r2SCAN+rVV10 predicts that cesium chromium trichloride (space group #14) has a mean atomic volume of 28.1 Å^3/atom. In the lab, CsCrCl3 (P63mc) shows a volume of 28.38 Å³/atom (diffraction).